Calculated properties

With GAM, we obtain for CsO (No. 64) (+0.75% uniaxial strain along [010]) an atomic volume of 28.4 Å3/atom. In experiments on unstrained CsO (Immm), the volume is 26.11 Å³/atom (diffraction).
Calculations on CaAl2Te4 (Cccm) with PET-OMAD-S (machine-learned potential) yield an atomic volume of 30.5 Å3/atom.
With DFT-HSE06, we obtain for Zn<sub>4</sub>GaSi (No. 47) a density of states N(E) averaged over approximately E<sub>F</sub> ± 0.2 eV of 0.271 states/eV per atom.
With DFT-HSE06, we obtain for RhNi<sub>2</sub>Ag<sub>3</sub> (No. 123) (on the lattice of RhNi2Zn3) (remark: doubtful) a lowest zone-center optical phonon frequency (negative if imaginary) of -112.9 1/cm.
With r2SCAN+rVV10, we obtain for TeSe2 (C2) an atomic volume of 28.8 Å3/atom.
With DFT-HSE06, we obtain for Sr<sub>2</sub>HfAlO<sub>6</sub> (No. 225) (remark: without LO-TO splitting) a highest optical phonon frequency at Γ of 813 1/cm.
Calculations on Pd6GeSi2 (P-62m) with DFT-PBEsol yield an incompressibility of 194 GPa.
Calculations on Fe<sub>2</sub>CoMn<sub>2</sub>Ni (No. 99) (on the lattice of Fe2CoPt2Ni) with DFT-r2SCAN (remark: without LO-TO splitting) yield a highest optical phonon frequency at Γ of 277 1/cm.